First-principles data

Sr4Bi3 (I-43d) was studied in PBEsol, where its atomic volume equals 36 Å³ per atom. Measurements on Sr4Bi3 (I-43d) find a volume of 36.81 Å³/atom (diffraction).
Within PBE+D3(BJ), ordered SnS₁.₈Se₀.₂ (#156) is found to have an atomic volume of 23 Å³ per atom.
YAlO3 (Pnma) (+1% uniaxial strain along [001]) was studied in PBEsol, where its atomic volume equals 10 Å³ per atom. Measurements on unstrained YAlO3 (P63/mmc) find a volume of 12.34 Å³/atom (diffraction).
Within MACE-MPA-0 (machine-learned potential), AlLa₂LuO₆ (#123) is found to have an atomic volume of 13 Å³ per atom.
ordered Hf₀.₇₅Zr₀.₂₅Se₂ (#12) (P3̄m1 ordering) was studied in PET-MAD-S 1.6+D3(BJ) (machine-learned potential), where its atomic volume equals 25 Å³ per atom.
HgSe₄Sn₃ (#166) was studied in r2SCAN, where its atomic volume equals 26 Å³ per atom.
Within r2SCAN, rock-salt AgCl (#225) ((111)-plane biaxial strain: +2.4%) is found to have an atomic volume of 21 Å³ per atom. Measurements on unstrained AgCl (Fm-3m) find a volume of 21.33 Å³/atom (diffraction).
cubic F₂Sr (#225) ((001)-plane biaxial strain: +0.5%) was studied in PBE+D3(BJ), where its atomic volume equals 17 Å³ per atom. In experiments on unstrained F2Sr (Fm-3m), the volume is 15.54 Å³/atom (diffraction).